crystal & symmetry & case & measured & method & remark & result \\
\hline
KIn4I5 & I4/m & - & - & HSE & doubtful: it includes the strain energy of another functional's geometry & E$_{form}$ -0.80 eV/atom \\
MgCaSrPAs & Cmc2$_1$, #36 & at 1.5 GPa & - & HSE & without LO-TO splitting & maximum zone-center phonon frequency (no LO-TO splitting) 350 cm-1 \\
Si-III & - & -3% biaxial strain in the (001) plane & unstrained Si (Ia-3): band gap = 0.03 eV (far-infrared transmission) & MN12-SX & - & theoretical lowest direct band-gap energy E$_{dir}$ 0.214 eV \\
In4N3Sb & R3m & - & - & r²SCAN & - & volume per atom 20.0 Å³/atom \\